Computed values

CaAgSb [P63mc] was studied in r2SCAN, harmonic, where its min ω_opt(Γ) (r2SCAN, < 0 if imaginary) equals 64 1/cm, its highest optical phonon frequency at the Gamma point calculated with r2SCAN without LO/TO splitting equals 218 1/cm, its min. cell-doubling phonon freq. (r2SCAN, imaginary as negative) equals 40 1/cm, its r2SCAN most negative phonon frequency (0 if no imaginary modes) equals 0 1/cm, its highest frequency in the r²SCAN phonon dispersion equals 218 1/cm and its average phonon frequency (r2SCAN) equals 116 1/cm.

Be2NiCo2B [Cmcm] (element: Ni) was studied in r2SCAN, harmonic, where its min ω_opt(Γ) (r2SCAN, < 0 if imaginary) equals 167 1/cm, its highest optical phonon frequency at the Gamma point calculated with r2SCAN without LO/TO splitting equals 582 1/cm, its min. cell-doubling phonon freq. (r2SCAN, imaginary as negative) equals 118 1/cm, its r2SCAN most negative phonon frequency (0 if no imaginary modes) equals 0 1/cm, its highest frequency in the r²SCAN phonon dispersion equals 584 1/cm and its average phonon frequency (r2SCAN) equals 366 1/cm.

Within r2SCAN+rVV10, harmonic, ZnAl2GeN4 [Pmn21] (element: Ge) is found to have a min ω_opt(Γ) (r2SCAN, < 0 if imaginary) of 140 1/cm, a highest optical phonon frequency at the Gamma point calculated with r2SCAN without LO/TO splitting of 797 1/cm, a min. cell-doubling phonon freq. (r2SCAN, imaginary as negative) of 117 1/cm, a r2SCAN most negative phonon frequency (0 if no imaginary modes) of 0 1/cm, a highest frequency in the r²SCAN phonon dispersion of 873 1/cm and an average phonon frequency (r2SCAN) of 476 1/cm.

YB6 [Pm-3m] (element: Y, at: X) was studied in r2SCAN, harmonic, where its min ω_opt(Γ) (r2SCAN, < 0 if imaginary) equals 117 1/cm, its highest optical phonon frequency at the Gamma point calculated with r2SCAN without LO/TO splitting equals 1346 1/cm, its min. cell-doubling phonon freq. (r2SCAN, imaginary as negative) equals 10 1/cm, its r2SCAN most negative phonon frequency (0 if no imaginary modes) equals 0 1/cm, its highest frequency in the r²SCAN phonon dispersion equals 1346 1/cm and its average phonon frequency (r2SCAN) equals 607 1/cm.

Within r2SCAN, harmonic, ZnCaNF [R-3m] (element: Zn) is found to have a min ω_opt(Γ) (r2SCAN, < 0 if imaginary) of 126 1/cm, a highest optical phonon frequency at the Gamma point calculated with r2SCAN without LO/TO splitting of 491 1/cm, a min. cell-doubling phonon freq. (r2SCAN, imaginary as negative) of 59 1/cm, a r2SCAN most negative phonon frequency (0 if no imaginary modes) of 0 1/cm, a highest frequency in the r²SCAN phonon dispersion of 541 1/cm and an average phonon frequency (r2SCAN) of 276 1/cm.

VO [Pmmn] was studied in harmonic phonons (r2SCAN, with PBE+U's Born charges), where its min ω_opt(Γ) (r2SCAN, < 0 if imaginary) equals 191 1/cm, its highest optical phonon frequency at the Gamma point calculated with r2SCAN without LO/TO splitting equals 480 1/cm, its min. cell-doubling phonon freq. (r2SCAN, imaginary as negative) equals 114 1/cm, its r2SCAN most negative phonon frequency (0 if no imaginary modes) equals 0 1/cm, its highest frequency in the r²SCAN phonon dispersion equals 631 1/cm and its average phonon frequency (r2SCAN) equals 345 1/cm.

Within r2SCAN, harmonic, ThB2C2 [P4/mbm] is found to have a min ω_opt(Γ) (r2SCAN, < 0 if imaginary) of 112 1/cm, a highest optical phonon frequency at the Gamma point calculated with r2SCAN without LO/TO splitting of 1286 1/cm, a min. cell-doubling phonon freq. (r2SCAN, imaginary as negative) of 95 1/cm, a r2SCAN most negative phonon frequency (0 if no imaginary modes) of 0 1/cm, a highest frequency in the r²SCAN phonon dispersion of 1286 1/cm and an average phonon frequency (r2SCAN) of 551 1/cm.

LaPdSb [F-43m] (element: Pd) was studied in r2SCAN, harmonic, where its min ω_opt(Γ) (r2SCAN, < 0 if imaginary) equals 102 1/cm, its highest optical phonon frequency at the Gamma point calculated with r2SCAN without LO/TO splitting equals 143 1/cm, its min. cell-doubling phonon freq. (r2SCAN, imaginary as negative) equals 63 1/cm, its r2SCAN most negative phonon frequency (0 if no imaginary modes) equals 0 1/cm, its highest frequency in the r²SCAN phonon dispersion equals 155 1/cm and its average phonon frequency (r2SCAN) equals 104 1/cm.

Within r2SCAN+D4, harmonic, V2HgO6 [C2/m] is found to have a min ω_opt(Γ) (r2SCAN, < 0 if imaginary) of 80 1/cm, a highest optical phonon frequency at the Gamma point calculated with r2SCAN without LO/TO splitting of 954 1/cm, a min. cell-doubling phonon freq. (r2SCAN, imaginary as negative) of 37 1/cm, a r2SCAN most negative phonon frequency (0 if no imaginary modes) of 0 1/cm, a highest frequency in the r²SCAN phonon dispersion of 997 1/cm and an average phonon frequency (r2SCAN) of 383 1/cm.

HoVO3 [Pnma] (element: O) was studied in r2SCAN, harmonic, where its min ω_opt(Γ) (r2SCAN, < 0 if imaginary) equals 90 1/cm, its highest optical phonon frequency at the Gamma point calculated with r2SCAN without LO/TO splitting equals 629 1/cm, its min. cell-doubling phonon freq. (r2SCAN, imaginary as negative) equals 68 1/cm, its r2SCAN most negative phonon frequency (0 if no imaginary modes) equals 0 1/cm, its highest frequency in the r²SCAN phonon dispersion equals 631 1/cm and its average phonon frequency (r2SCAN) equals 348 1/cm.

Within r2SCAN+rVV10, harmonic, TiBa2O4 [Cmcm] is found to have a min ω_opt(Γ) (r2SCAN, < 0 if imaginary) of 48 1/cm, a highest optical phonon frequency at the Gamma point calculated with r2SCAN without LO/TO splitting of 597 1/cm, a min. cell-doubling phonon freq. (r2SCAN, imaginary as negative) of 31 1/cm, a r2SCAN most negative phonon frequency (0 if no imaginary modes) of 0 1/cm, a highest frequency in the r²SCAN phonon dispersion of 743 1/cm and an average phonon frequency (r2SCAN) of 281 1/cm.

Within r2SCAN, harmonic, MoO3 [Cc] is found to have a min ω_opt(Γ) (r2SCAN, < 0 if imaginary) of 66 1/cm, a highest optical phonon frequency at the Gamma point calculated with r2SCAN without LO/TO splitting of 1024 1/cm, a min. cell-doubling phonon freq. (r2SCAN, imaginary as negative) of 80 1/cm, a r2SCAN most negative phonon frequency (0 if no imaginary modes) of 0 1/cm, a highest frequency in the r²SCAN phonon dispersion of 1026 1/cm and an average phonon frequency (r2SCAN) of 409 1/cm. In experiments on MoO3 (Pnma), the highest zone-centre phonon is 1004 cm⁻¹ (298 K, b_u Mo-O1 stretch, infrared spectroscopy).

Within r2SCAN+rVV10, harmonic, Au2AgRbSe2 [C2/m] (element: Rb) is found to have a min ω_opt(Γ) (r2SCAN, < 0 if imaginary) of 43 1/cm, a highest optical phonon frequency at the Gamma point calculated with r2SCAN without LO/TO splitting of 252 1/cm, a min. cell-doubling phonon freq. (r2SCAN, imaginary as negative) of 23 1/cm, a r2SCAN most negative phonon frequency (0 if no imaginary modes) of 0 1/cm, a highest frequency in the r²SCAN phonon dispersion of 258 1/cm and an average phonon frequency (r2SCAN) of 101 1/cm.

Within r2SCAN, harmonic, Ti2O3S [C2] is found to have a min ω_opt(Γ) (r2SCAN, < 0 if imaginary) of 29 1/cm, a highest optical phonon frequency at the Gamma point calculated with r2SCAN without LO/TO splitting of 1027 1/cm, a min. cell-doubling phonon freq. (r2SCAN, imaginary as negative) of -31 1/cm, a r2SCAN most negative phonon frequency (0 if no imaginary modes) of -31 1/cm and a highest frequency in the r²SCAN phonon dispersion of 1030 1/cm.

Within r2SCAN, harmonic, Re4LaGe2 [Cmmm] (element: Ge) is found to have a min ω_opt(Γ) (r2SCAN, < 0 if imaginary) of 95 1/cm, a highest optical phonon frequency at the Gamma point calculated with r2SCAN without LO/TO splitting of 246 1/cm, a min. cell-doubling phonon freq. (r2SCAN, imaginary as negative) of 49 1/cm, a r2SCAN most negative phonon frequency (0 if no imaginary modes) of 0 1/cm, a highest frequency in the r²SCAN phonon dispersion of 265 1/cm and an average phonon frequency (r2SCAN) of 160 1/cm.

AlSr2SbO6 [R-3] (element: Sb) was studied in r2SCAN, harmonic, where its min ω_opt(Γ) (r2SCAN, < 0 if imaginary) equals 23 1/cm, its highest optical phonon frequency at the Gamma point calculated with r2SCAN without LO/TO splitting equals 817 1/cm, its min. cell-doubling phonon freq. (r2SCAN, imaginary as negative) equals 79 1/cm, its r2SCAN most negative phonon frequency (0 if no imaginary modes) equals 0 1/cm, its highest frequency in the r²SCAN phonon dispersion equals 817 1/cm and its average phonon frequency (r2SCAN) equals 348 1/cm.

NiCaO3 [R-3c] was studied in r2SCAN, harmonic, where its min ω_opt(Γ) (r2SCAN, < 0 if imaginary) equals -87 1/cm, its highest optical phonon frequency at the Gamma point calculated with r2SCAN without LO/TO splitting equals 662 1/cm, its min. cell-doubling phonon freq. (r2SCAN, imaginary as negative) equals -44 1/cm, its r2SCAN most negative phonon frequency (0 if no imaginary modes) equals -87 1/cm and its highest frequency in the r²SCAN phonon dispersion equals 662 1/cm.

ZnYLiN2 [P3m1] (element: Zn) was studied in r2SCAN, harmonic, where its min ω_opt(Γ) (r2SCAN, < 0 if imaginary) equals 144 1/cm, its highest optical phonon frequency at the Gamma point calculated with r2SCAN without LO/TO splitting equals 594 1/cm, its min. cell-doubling phonon freq. (r2SCAN, imaginary as negative) equals 103 1/cm, its r2SCAN most negative phonon frequency (0 if no imaginary modes) equals 0 1/cm, its highest frequency in the r²SCAN phonon dispersion equals 667 1/cm and its average phonon frequency (r2SCAN) equals 343 1/cm.

CuLiO [F-43m] was studied in r2SCAN, harmonic, where its min ω_opt(Γ) (r2SCAN, < 0 if imaginary) equals -125 1/cm, its highest optical phonon frequency at the Gamma point calculated with r2SCAN without LO/TO splitting equals 371 1/cm, its min. cell-doubling phonon freq. (r2SCAN, imaginary as negative) equals -83 1/cm, its r2SCAN most negative phonon frequency (0 if no imaginary modes) equals -125 1/cm and its highest frequency in the r²SCAN phonon dispersion equals 445 1/cm.

NpLiO4 [R-3m] (element: Li) was studied in r2SCAN, harmonic, where its min ω_opt(Γ) (r2SCAN, < 0 if imaginary) equals 104 1/cm, its highest optical phonon frequency at the Gamma point calculated with r2SCAN without LO/TO splitting equals 785 1/cm, its min. cell-doubling phonon freq. (r2SCAN, imaginary as negative) equals 53 1/cm, its r2SCAN most negative phonon frequency (0 if no imaginary modes) equals 0 1/cm, its highest frequency in the r²SCAN phonon dispersion equals 920 1/cm and its average phonon frequency (r2SCAN) equals 334 1/cm.

CdK4P2 [R-3m] (element: K) was studied in r2SCAN+rVV10, harmonic, where its min ω_opt(Γ) (r2SCAN, < 0 if imaginary) equals 52 1/cm, its highest optical phonon frequency at the Gamma point calculated with r2SCAN without LO/TO splitting equals 349 1/cm, its min. cell-doubling phonon freq. (r2SCAN, imaginary as negative) equals 29 1/cm, its r2SCAN most negative phonon frequency (0 if no imaginary modes) equals 0 1/cm, its highest frequency in the r²SCAN phonon dispersion equals 380 1/cm and its average phonon frequency (r2SCAN) equals 127 1/cm. Measurements on CdK4P2 (R-3m) find a highest zone-centre phonon of 355 cm⁻¹ (powder, far-infrared absorption).

Within r2SCAN, harmonic, Sn2CuCoHf2 [I-42d] (element: Sn) is found to have a min ω_opt(Γ) (r2SCAN, < 0 if imaginary) of 84 1/cm, a highest optical phonon frequency at the Gamma point calculated with r2SCAN without LO/TO splitting of 238 1/cm, a min. cell-doubling phonon freq. (r2SCAN, imaginary as negative) of 65 1/cm, a r2SCAN most negative phonon frequency (0 if no imaginary modes) of 0 1/cm, a highest frequency in the r²SCAN phonon dispersion of 260 1/cm and an average phonon frequency (r2SCAN) of 160 1/cm.

Ru2LaGe2 [I4/mmm] (element: Ge) was studied in r2SCAN, harmonic, where its min ω_opt(Γ) (r2SCAN, < 0 if imaginary) equals 102 1/cm, its highest optical phonon frequency at the Gamma point calculated with r2SCAN without LO/TO splitting equals 284 1/cm, its min. cell-doubling phonon freq. (r2SCAN, imaginary as negative) equals 76 1/cm, its r2SCAN most negative phonon frequency (0 if no imaginary modes) equals 0 1/cm, its highest frequency in the r²SCAN phonon dispersion equals 284 1/cm and its average phonon frequency (r2SCAN) equals 170 1/cm.